First-principles data

Compound & Space group & System & Functional & Result & measured \\
\hline
TiNb2Ru3 & No. 123 & - & optB88-vdW & mean density of states in a window of roughly ±0.2 eV centred on E_F 1.009 states/eV per atom & - \\
BaMgAu & No. 129 & - & HSE06 & mean density of states in a window of roughly ±0.2 eV centred on E_F 0.620 states/eV per atom; Hill shear modulus 10.18 GPa; Young's modulus E in the Hill approximation 25.14 GPa; C11 48.35 GPa; C12 15.46 GPa; C13 11.55 GPa & - \\
TiNiIn & No. 194 & - & r²SCAN+rVV10 & mean density of states in a window of roughly ±0.2 eV centred on E_F 0.696 states/eV per atom & - \\
GaAl4As3N2 & No. 160 & - & r2SCAN & mean density of states in a window of roughly ±0.2 eV centred on E_F 0.082 states/eV per atom & - \\
MoTa2VC3 & R3m & - & BEEF-vdW & mean density of states in a window of roughly ±0.2 eV centred on E_F 0.485 states/eV per atom & - \\
TaV2C & No. 63 & - & vdW-DF3-opt2 & mean density of states in a window of roughly ±0.2 eV centred on E_F 0.446 states/eV per atom & - \\
Heusler NbCo2Al & Fm-3m & - & PBEsol & mean density of states in a window of roughly ±0.2 eV centred on E_F 0.353 states/eV per atom; average electron speed at the Fermi level 3.096 10⁵ m/s; spin polarization P close to the Fermi level 52.12 %; maximum site-projected spin moment 1.014 μB & ordered moment 0.67 μB (for Co) \\
CuPt-type GaAs0.5Sb0.5 & - & +3% biaxial strain in the (0001) plane, other dimensions held & r2SCAN & mean density of states in a window of roughly ±0.2 eV centred on E_F 0.025 states/eV per atom; elastic strain energy 20.18 meV atom⁻¹; average in-plane normal stress (+ tensile, − compressive) 3.883 GPa & - \\
V4Rh & No. 87 & on the lattice of Ta4Rh & r²SCAN+SOC & mean density of states in a window of roughly ±0.2 eV centred on E_F 1.026 states/eV per atom & - \\
B2 MnZn & Pm-3m & on the lattice of MnAl & optB88-vdW+SOC & mean density of states in a window of roughly ±0.2 eV centred on E_F 0.621 states/eV per atom; maximum site-projected spin moment 2.929 μB; maximum on-site orbital magnetic moment (absolute value) 0.013 μB & unstrained Mn0.50Zn0.50 (alloy, β1, CsCl type, Pm-3m): ordered moment 3.4 μB (for Mn, canted, total Mn moment, neutron diffraction) \\
MnRuNiAl & No. 216 & +2.25% uniaxial strain along [001], other dimensions held & r²SCAN+rVV10 & mean density of states in a window of roughly ±0.2 eV centred on E_F 0.406 states/eV per atom; average electron speed at the Fermi level 2.017 10⁵ m/s; spin polarization P close to the Fermi level 74.08 %; maximum site-projected spin moment 3.513 μB; elastic strain energy 5.617 meV atom⁻¹; uniaxial stress (tension positive) 6.087 GPa & - \\
TiNiCuAl & No. 216 & -0.5% biaxial strain in the (001) plane & LDA & mean density of states in a window of roughly ±0.2 eV centred on E_F 0.517 states/eV per atom; average electron speed at the Fermi level 3.135 10⁵ m/s & - \\